[DFT-r2SCAN] ZnCuAl₄O₈ (#216): lattice constant a = 8.078 Å, density = 4.597 g/cm³, mean distance to the nearest neighbour = 1.915 Å, shortest distance from Cu to its first shell of neighbours = 1.952 Å, longest distance from Cu to its first shell of neighbours = 1.952 Å
[DFT-r2SCAN] Sc3IrZn2 (I4/mmm): lattice constant a = 4.648 Å, lattice constant c = 19.71 Å, density = 7.140 g/cm³, mean distance to the nearest neighbour = 2.820 Å, shortest distance from Ir to its first shell of neighbours = 2.799 Å, longest distance from Ir to its first shell of neighbours = 2.853 Å
[DFT-r2SCAN] Pb₂SnHg₂Se₅ (#107): lattice constant a = 4.239 Å, lattice constant c = 29.79 Å, density = 8.245 g/cm³, mean distance to the nearest neighbour = 2.905 Å
[r2SCAN+rVV10] Ge₈SiC₇ (#156): lattice constant a = 2.923 Å, lattice constant c = 29.50 Å, density = 5.276 g/cm³, mean distance to the nearest neighbour = 1.891 Å, shortest distance from C to its first shell of neighbours = 1.575 Å, longest distance from C to its first shell of neighbours = 1.978 Å
[DFT-r2SCAN] Mg2Si (Pnma), -1.6% uniaxial strain along [001]: lattice constant a = 7.012 Å, lattice constant b = 4.200 Å, lattice constant c = 7.852 Å, density = 2.203 g/cm³, mean distance to the nearest neighbour = 2.655 Å, shortest distance from Si to its first shell of neighbours = 2.605 Å [measured: unstrained Mg2Si (Fm-3m): density = 1.99 g/cm³ (300 K)]
[r2SCAN+D3(BJ)] TiPt₂S₅Se (#156): lattice constant a = 3.526 Å, lattice constant c = 16.20 Å, density = 6.450 g/cm³, mean distance to the nearest neighbour = 2.411 Å, shortest distance from Ti to its first shell of neighbours = 2.422 Å, longest distance from Ti to its first shell of neighbours = 2.567 Å
[DFT-r2SCAN] Rh3In4 (R-3m): lattice constant a = 4.510 Å, lattice constant c = 21.92 Å, density = 9.910 g/cm³, mean distance to the nearest neighbour = 2.727 Å
[DFT-r2SCAN] Ti₅Al (#65): lattice constant a = 4.069 Å, lattice constant b = 12.27 Å, lattice constant c = 4.053 Å, density = 4.374 g/cm³, mean distance to the nearest neighbour = 2.869 Å, shortest distance from Ti to its first shell of neighbours = 2.866 Å
[DFT-r2SCAN] K₄CuAgSbBi (#8), uniaxial strain ε = +1.5% along [001]: lattice constant a = 8.117 Å, lattice constant b = 10.60 Å, lattice constant c = 6.392 Å, density = 3.980 g/cm³, mean distance to the nearest neighbour = 3.070 Å, shortest distance from Ag to its first shell of neighbours = 2.689 Å
[DFT-PBEsol] full-Heusler MnNi₂Sb: lattice constant a = 5.970 Å, density = 9.178 g/cm³, mean distance to the nearest neighbour = 2.585 Å [measured: a = 6.013 Å (Cu2AlMn type (L21))]
[HSE06+D3] C₁₄H₁₄Cl₂N₂OZn (#2): lattice constant a = 7.837 Å, lattice constant b = 9.091 Å, lattice constant c = 10.42 Å, density = 1.635 g/cm³, mean distance to the nearest neighbour = 1.233 Å [measured: a = 7.981, b = 16.462, c = 19.508 Å (single crystal, 293 K, single-crystal X-ray diffraction, on the paper's own axes)]
[DFT-r2SCAN] V₂TiZr₂N₅ (#160), uniaxial strain ε = -0.75% along [0001]: lattice constant a = 3.100 Å, lattice constant c = 36.70 Å, density = 6.560 g/cm³, mean distance to the nearest neighbour = 2.142 Å, shortest distance from V to its first shell of neighbours = 2.110 Å, longest distance from V to its first shell of neighbours = 2.135 Å